Q: What does PET-OMat-S (machine-learned potential) give for AgIr7 in P4/mmm, No. 123 (remark: without LO-TO splitting)?
A: The highest zone-center phonon is 195 cm-1.

Task: estimate the HISS result for Nb2Tl in I4/mmm.
Answer: density of states within about 0.2 eV of the Fermi level 0.462 states/eV per atom and mean Fermi velocity 5.679 10⁵ m/s

Task: estimate the DFT-PBEsol result for Al2InSb4Ti in I-4, No. 82.
Answer: formation energy 0.02 eV/atom

Task: estimate the DFT (LDA) result for Bi2O6PbSn in R3, No. 146 (remark: doubtful: the cell is unstable against strain in DFT).
Answer: bulk modulus 92 GPa

Q: What does optB88-vdW give for K2NiF4-type barium orthostannate?
A: The volume is 17.2 Å³/atom.
As measured, Ba2SnO4 (I4/mmm) has a volume of 16.17 Å³/atom (diffraction).

Task: estimate the HISS result for Cl4CsK2Tl in P2/m, No. 10 (+2.4% biaxial strain parallel to (001)).
Answer: volume 35.4 Å³/atom

Task: estimate the hybrid DFT (HSE06) result for NbNiPt2 in Pmmn, No. 59.
Answer: density of states within about 0.2 eV of the Fermi level 0.350 states/eV per atom

Q: What does DFT (r2SCAN) give for Ga2NP in P-4m2 (remark: doubtful)?
A: The mean electronic relative permittivity is 8.373 and the long-wavelength refractive index (mean over directions) is 2.894.

Task: estimate the DFT-PBEsol result for Cd3Hg2Se4Te in Cm, No. 8.
Answer: formation energy -0.39 eV/atom

Q: What does DFT-PBEsol give for AsGa2In2N3 in Pmm2, No. 25 (+1.2% biaxial strain parallel to (010))?
A: The density of states within about 0.2 eV of the Fermi level is 0.117 states/eV per atom, the energy relative to the unstrained cell is 3.036 meV/atom and the mean in-plane stress, positive in tension is 2.538 GPa.

Task: estimate the DFT (LDA) result for wurtzite gallium arsenide.
Answer: volume 22.3 Å³/atom
As measured, GaAs (F-43m) has a volume of 22.59 Å³/atom (diffraction).

Q: What does DFT-PBEsol give for ZrMoSe4 in Pmmn?
A: The density of states within about 0.4 eV of the Fermi level is 0.623 states/eV per atom.

Task: estimate the DFT (r2SCAN) result for Rh3Y2Zn in R-3m, No. 166.
Answer: resistivity at 300 K 30.5 μΩ cm

Q: What does PET-OMat-S (machine-learned potential) give for CN5Zr6 in P-3m1, No. 164?
A: The lowest optical phonon at the zone centre (negative if imaginary) is 86.47 cm⁻¹.

Q: What does MACE-MPA-0 (machine-learned potential) give for CrNbRuTa in P4mm, No. 99?
A: The lowest optical phonon at the zone centre (negative if imaginary) is 111.7 cm⁻¹.

Q: What does HLE17 give for BiBr6MgRb in P312, No. 149?
A: The electron effective mass is 1.76 m_e.

Q: What does PET-OMAD-S (machine-learned potential) give for NbWZr in Imma, No. 74?
A: The volume is 18.8 Å³/atom.

Task: estimate the DFT-PBEsol result for Au2CsK3Sb2 in Pm, No. 6 (in the unit cell of CsK3Au2As2) (remark: doubtful).
Answer: static dielectric constant 12.3

Task: estimate the DFT (r2SCAN) result for α-cristobalite germania in P4_12_12, No. 92 (-1.5% biaxial strain parallel to (100)).
Answer: lowest optical phonon at the zone centre (negative if imaginary) 72.81 cm⁻¹, mean electronic relative permittivity 2.819 and long-wavelength refractive index (mean over directions) 1.679
Experiment gives unstrained GeO2 (P42/mnm) an electronic permittivity of 4.1 (in the basal plane). Experiment gives unstrained GeO2 (quartz, P3121) a refractive index of 1.735.

Q: What does DFT-PBEsol give for Au3CaCu2 in P6/mmm, No. 191?
A: The calculated band gap is 0.00 eV.

Q: What does SevenNet-l3i5 (machine-learned potential) give for IrMo3Zr2 in R-3m, No. 166?
A: The bulk modulus is 222 GPa.

Q: What does DFT-PBEsol give for CdMg2O3 in P4_2/mmc, No. 131 (in the unit cell of Mg2ZnO3)?
A: The calculated smallest direct gap is 1.412 eV.

Task: estimate the hybrid DFT (HSE06) result for CoGe in Pnma (-3% biaxial strain in the (010) plane).
Answer: calculated band gap 0.00 eV
Experiment gives unstrained CoGe (P213) a band gap of 0 eV (metallic, no gap).

Q: What does vdW-DF2 give for C2SiZr in P6_3mc, No. 186 (-2.25% biaxial strain parallel to (0001))?
A: The volume is 13.6 Å³/atom.